DFT results

orthorhombic InVO<sub>4</sub> / PBE0 / volume 13.6 Å³/atom [measured: volume = 13.53 Å³/atom (diffraction)]
As2 Cd4 I3 in #205 / BEEF-vdW / lattice constant a 13.425 Å [measured: a = 12.993 Å (single crystal, X-ray diffraction)]
Ca1 Zn2 in #74 / DFT-r2SCAN / elastic constant C44 24.0 GPa
tetragonal Na<sub>3</sub>PS<sub>4</sub> / BEEF-vdW / volume 21.9 Å³/atom [measured: volume = 21.44 Å³/atom (300 K, diffraction)]
NbAu2 in P6/mmm / r²SCAN-L / formation energy -0.09 eV/atom
ThSi in Pnma / PBE0 / lattice constant a 7.907 Å / lattice constant b 4.145 Å / lattice constant c 5.908 Å [measured: a = 7.88, b = 4.15, c = 5.89 Å (diffraction, on the paper's own axes)]
Ca3Ga3TaSi2O14 in P321 / rev-vdW-DF2 / formation energy -2.80 eV/atom
GdVO4 in I41/amd / r²SCANh / isotropic shear modulus 50.0 GPa / isotropic Young's modulus 134 GPa / isotropic Poisson's ratio 0.337 / elastic constant C11 246 GPa / elastic constant C12 45.6 GPa / elastic constant C13 87.3 GPa
half-Heusler TiCoSb / PBE+U / magnetic moment 0.00 μB/atom
Ge3 Sc5 in #193 / DFT-r2SCAN / lattice constant a 7.936 Å / lattice constant c 5.902 Å [measured: a = 7.94, c = 5.88 Å (hexagonal)]
MnGeAs2 in I-42d / optB86b-vdW (remark: in its own antiferromagnetic order) / magnetic moment 0.00 μB/atom
AlB2-type MnB<sub>2</sub> / r²SCANh / volume 8.2 Å³/atom [measured: volume = 7.92 Å³/atom (diffraction)]